Calculated properties

## Ga2AlPd2Y in P-3m1
PBEsol results
volume: 17.3 Å³/atom

## InCaO2Br in C2/m
MACE-MPA-0 (machine-learned potential) results
volume: 19.7 Å³/atom

## ordered CdSe0.5S0.5 in P3m1, superlattice period 3 + 3
Stillinger-Weber (force field) results
volume: 26.2 Å³/atom

## RhV5Si2 in P-4m2
PBEsol results
volume: 12.6 Å³/atom

## PbLaS2Cl in P2_1/m
PBEsol results
volume: 33.1 Å³/atom

## HfFe5 in F-43m, +1.2% uniaxial strain along [110]
PBEsol results
volume: 12.6 Å³/atom

## CaCl2-type ruthenium dioxide
TM results
volume: 10.6 Å³/atom
measured: RuO2 (P42/mnm): volume = 10.45 Å³/atom (diffraction)

## In2C3N6 in C2/m, -1.5% [100] uniaxial strain
r2SCAN+D4 results
volume: 11.4 Å³/atom

## SnCdAg2Te3Se in Cm
r2SCAN results
volume: 32.4 Å³/atom

## LaMg4 in I4/m
MS1 results
volume: 26.3 Å³/atom

## MgZnO2 in P-4m2
PET-MAD-S 1.6 (machine-learned potential) results
volume: 11.8 Å³/atom

## MnPdLaGe2 in I-4m2
MACE-MPA-0 (machine-learned potential) results
volume: 19.7 Å³/atom

## PtN2O2 in R-3m, at 3 GPa
HSE06+D3 results
volume: 12.6 Å³/atom

## L10 CuAu in P4/mmm, -1% [110] uniaxial strain
rVV10+SOC results
volume: 15.2 Å³/atom
measured: unstrained CuAu (P4/mmm): volume = 14.39 Å³/atom (diffraction)

## Ni5Cr in P-62m
MACE-MPA-0 (machine-learned potential) results
volume: 11.0 Å³/atom

## Bi4As2Se3 in P-3m1, -3% uniaxial strain along [1-100]
r2SCAN+D3(BJ) results
volume: 27.6 Å³/atom